Calculations on hexagonal diamond silicon (space group P6$_3$/mmc) with PET-OMAD-S (machine-learned potential) yield a second-order elastic constant C$_{44}$ of 41.03 GPa, a VRH Poisson's ratio of 0.256, a Vickers hardness H$_V$ from an empirical formula of 7.523 GPa, a v$_L$ (polycrystal) of 8.077 km/s, a transverse sound velocity v$_t$ of the polycrystalline aggregate of 4.626 km/s and a Debye temperature derived from elastic moduli of 563.4 K. When Si (Fd-3m) is measured, the Poisson's ratio is 0.223 (isotropic aggregate from single-crystal elastic data), the longitudinal speed of sound is 8.929 km/s (298 K, quasi-isotropic), the transverse speed of sound is 5.4 km/s and the Debye temperature is 645 K (compiled low-temperature limit). When Si (cubic, Fd-3m) is measured, the Knoop hardness is 1150 kgf/mm² (298 K).